First-principles data

At the GGA-PBEsol level, Hg substituting for Zn (site 3 of 4) in Zn8S7Se (space group P-4m2) (6.25% Hg) shows a theoretical largest spacing between adjacent energy levels near the Fermi level of 1.571 eV and a theoretical occupied-unoccupied gap of 1.571 eV.
According to HSE, O-site N (N_O) in Ba2TiSnO6 (space group Fm-3m) (substitution level 1/24) has a theoretical largest spacing between adjacent energy levels near the Fermi level of 1.971 eV, a theoretical occupied-unoccupied gap of 1.520 eV, a total magnetization of the cell of 1 μB and a maximum local spin moment of 0.570 μB.
At the HSE level, MgZnSi2O6 (space group C2/c) shows a theoretical largest spacing between adjacent energy levels near the Fermi level of 5.998 eV and a theoretical occupied-unoccupied gap of 5.998 eV.
At the HSE level, Cl substituting for At in Ca2AgO6At (space group R3) (1 in 4) shows a theoretical largest spacing between adjacent energy levels near the Fermi level of 1.623 eV and a theoretical occupied-unoccupied gap of 0.273 eV.
In the lab, undoped LiTaO3 (R3c) shows a band gap of 4.7 eV. At the TASK level, Ta-site Ni (Ni_Ta) in LiNbO3-type lithium tantalate (substitution level 1/8) shows a theoretical largest spacing between adjacent energy levels near the Fermi level of 2.636 eV and a theoretical occupied-unoccupied gap of 0.000 eV.
When SnSSe (alloy, P-3m1) is measured, the band gap is 1.59 eV (nanostructure, diffuse reflectance). According to HSE06+D3(BJ), SnSSe (space group P63mc) has a theoretical largest spacing between adjacent energy levels near the Fermi level of 1.409 eV and a theoretical occupied-unoccupied gap of 1.409 eV.
When AgAlTe2 (I-42d) is measured, the band gap is 2.27 eV (chalcopyrite, direct). According to HSEsol, chalcopyrite silver aluminum telluride has a theoretical largest spacing between adjacent energy levels near the Fermi level of 2.092 eV and a theoretical occupied-unoccupied gap of 2.092 eV.
At the HSE12s level, a neutral Ti monovacancy (V_Ti) (site 1 of 2) in ZrTi2GeO8 (space group Cmm2) (calculated in a cell of 48 atoms) (remark: doubtful) shows a theoretical largest spacing between adjacent energy levels near the Fermi level of 1.928 eV.
Measurements on CuSiO3 (dehydrated dioptase, R-3) find a band gap of 3.52 eV (powder, 300 K, UV-VIS reflectance). According to HSE, copper metasilicate (space group Pmma) (remark: not the ground state; doubtful) has a theoretical largest spacing between adjacent energy levels near the Fermi level of 3.804 eV.
Experimentally, undoped AgAlS2 (chalcopyrite, I-42d) has a band gap of 3.13 eV. According to HSEsol, Al-site Fe (Fe_Al) in chalcopyrite silver aluminum sulfide (space group I-42d) (25% Fe-doped) has a theoretical largest spacing between adjacent energy levels near the Fermi level of 1.753 eV, a theoretical occupied-unoccupied gap of 1.753 eV, a total magnetization of the cell of 5 μB and a maximum local spin moment of 3.859 μB.
Measurements on undoped InGaO3 (β-Ga2O3 type, C2/m) find a band gap of 3.3 eV (approximate). At the DFT-LDA level, In-site Hg (Hg_In) in InGaO3 II (substitution level 1/8) shows a theoretical largest spacing between adjacent energy levels near the Fermi level of 0.818 eV and a theoretical occupied-unoccupied gap of 0.000 eV.
In the lab, GaAs0.75Sb0.25 (alloy, F-43m) shows a band gap of 1.08 eV (film, 300 K, photoemission). At the HSE level, Ga-site Al (Al_Ga) (site 3 of 8) in Ga4As3Sb (space group Cm) (substitution level 1/24) shows a theoretical largest spacing between adjacent energy levels near the Fermi level of 0.324 eV and a theoretical occupied-unoccupied gap of 0.324 eV.
At the HSE level, the neutral O self-interstitial (O_i) in CsMnO6At (space group P312) (calculated in a cell of 27 atoms) (remark: doubtful) shows a theoretical largest spacing between adjacent energy levels near the Fermi level of 2.077 eV.
Experimentally, In2Ga3N5 (alloy, P63mc) has a band gap of 2.05 eV (film, optical transmission). According to DFT-LDA, In2Ga3N5 (space group Imm2) has a theoretical largest spacing between adjacent energy levels near the Fermi level of 0.583 eV and a theoretical occupied-unoccupied gap of 0.583 eV.
According to GGA-PBEsol, Zn-site Al (Al_Zn) (site 5 of 6) in MgZn6Te7 (space group R3m) (substitution level 1/18) (remark: doubtful: it relaxed to a cell whose proportions differ from the given one's by over 8%) has a theoretical largest spacing between adjacent energy levels near the Fermi level of 1.094 eV and a theoretical occupied-unoccupied gap of 0.000 eV.
According to r²SCAN, a free-standing 2D crystal of calcium iodide has a theoretical largest spacing between adjacent energy levels near the Fermi level of 4.406 eV and a theoretical occupied-unoccupied gap of 4.406 eV.
According to HSE, a neutral Sb vacancy (site 2 of 4) in In4GaAsSb4 (space group Imm2) (30-atom cell) has a theoretical largest spacing between adjacent energy levels near the Fermi level of 0.342 eV and a theoretical occupied-unoccupied gap of 0.000 eV.
In the lab, PtS2 (P-3m1) shows a band gap of 0.95 eV. At the DFT-LDA level, 1T-platinum disulfide (space group P-3m1) shows a theoretical largest spacing between adjacent energy levels near the Fermi level of 0.480 eV and a theoretical occupied-unoccupied gap of 0.480 eV.
According to HSE, a neutral Al monovacancy (V_Al) (site 1 of 7) in Al7P4As3 (space group Cm) (calculated in a cell of 42 atoms) has a theoretical largest spacing between adjacent energy levels near the Fermi level of 0.866 eV, a theoretical occupied-unoccupied gap of 0.655 eV, a total magnetization of the cell of 3 μB and a maximum local spin moment of 0.395 μB.
At the GGA-PBEsol level, S substituting for O in MgSeO4 (space group I-4) (1 in 16) shows a theoretical largest spacing between adjacent energy levels near the Fermi level of 2.987 eV and a theoretical occupied-unoccupied gap of 2.987 eV.
When undoped SiC (21R, R3m) is measured, the band gap is 2.85 eV (77 K, indirect, exciton energy gap, optical absorption). According to HSE, C-site Se (Se_C) (site 1 of 7) in 21R-silicon carbide (3.57% Se-doped) has a theoretical largest spacing between adjacent energy levels near the Fermi level of 0.632 eV and a theoretical occupied-unoccupied gap of 0.632 eV.
At the HISS level, N-site C (C_N) (site 5 of 8) in ZnN6 (space group P1) (substitution level 1/24) (remark: doubtful) shows a theoretical largest spacing between adjacent energy levels near the Fermi level of 3.058 eV.
At the HISS level, Sn-site Pb (Pb_Sn) (site 3 of 3) in SnSiGe2 (space group Pmm2) (25% Pb-doped) shows a theoretical largest spacing between adjacent energy levels near the Fermi level of 0.514 eV and a theoretical occupied-unoccupied gap of 0.514 eV.
Experimentally, undoped CsAgPSe3 (P21/c) has a band gap of 2.55 eV (powder, 295 K, diffuse reflectance). According to HSE, P-site Sb (Sb_P) in CsAgPSe3 (space group P21/c) (substitution level 1/4) has a theoretical largest spacing between adjacent energy levels near the Fermi level of 2.130 eV and a theoretical occupied-unoccupied gap of 2.130 eV.
At the HSE level, a neutral Zn monovacancy (V_Zn) in a sheet of SnZnSeTe (calculated in a cell of 36 atoms) shows a theoretical largest spacing between adjacent energy levels near the Fermi level of 1.390 eV.
According to GGA-PBEsol, Co-site Fe (Fe_Co) in LaCoN3 (space group C2/m) (8.33% Fe-doped) has a theoretical largest spacing between adjacent energy levels near the Fermi level of 0.283 eV and a theoretical occupied-unoccupied gap of 0.283 eV.
As measured, Cd7Se2Te5 (alloy, F-43m) has a band gap of 1.39 eV (film, 295 K, band-edge). According to HSE, a neutral Cd monovacancy (V_Cd) (site 1 of 7) in Cd7Se2Te5 (space group R3m) (calculated in a cell of 42 atoms) has a theoretical largest spacing between adjacent energy levels near the Fermi level of 0.688 eV and a theoretical occupied-unoccupied gap of 0.000 eV.
At the HISS level, Sr3CuPtO6 (space group C2/c) (remark: not the ground state; doubtful) shows a theoretical largest spacing between adjacent energy levels near the Fermi level of 4.019 eV.
According to HSE, Zn4P6N12O (space group I-43m) has a theoretical largest spacing between adjacent energy levels near the Fermi level of 4.604 eV and a theoretical occupied-unoccupied gap of 4.604 eV.
According to HSE, Hg2Zn4S3Se3 (space group P1) has a theoretical largest spacing between adjacent energy levels near the Fermi level of 1.421 eV and a theoretical occupied-unoccupied gap of 1.421 eV.
According to HSE, Rb substituting for Sr in double perovskite Sr2AlTaO6 (space group Fm-3m) (1 in 8) has a theoretical largest spacing between adjacent energy levels near the Fermi level of 5.146 eV and a theoretical occupied-unoccupied gap of 0.000 eV.
At the HSEsol level, Ag3TeSe3Br (space group R3m) shows a theoretical largest spacing between adjacent energy levels near the Fermi level of 1.719 eV and a theoretical occupied-unoccupied gap of 1.719 eV.